Calculated properties

When Mg2STe [P3m1] is calculated with DFT-PBEsol, the volume is 28 Å³ per atom.
We ran DFT (r2SCAN) on Ga4Al2As3P3 [C2] and found that its volume is 22 Å³ per atom.
We ran DFT (LDA) on Cs2CuAgO2 [Fmmm] and found that its volume is 24 Å³ per atom.
We ran DFT-PBEsol on CuAlTe2 [P3m1] and found that its volume is 27 Å³ per atom.
When ZrNbO4 [I41md] is calculated with DFT-PBEsol, the volume is 12 Å³ per atom.
When Ti2Sn3SSe9 [Cm] is calculated with rVV10, the volume is 25 Å³ per atom.
When Sn5CGe4 [I-4] is calculated with DFT-PBEsol, the volume is 25 Å³ per atom.
We ran PET-OMat-S (machine-learned potential) on Zr4Cu4Si3GeAs4 [I-42m] and found that its volume is 16 Å³ per atom.
We ran DFT (r2SCAN) on ZrNbAlC [P-3m1] and found that its volume is 16 Å³ per atom.
Experiment gives CuAlSe2 (I-42d) a volume of 21.54 Å³/atom (diffraction). We ran r²SCAN+D3(BJ) on CuAlSe2 [C2] and found that its volume is 21 Å³ per atom.
We ran EAM (force field) on PdCu8 [I4/mmm] and found that its volume is 12 Å³ per atom.
We ran DFT-PBEsol on Hf5TeSe7 [Cm] and found that its volume is 23 Å³ per atom.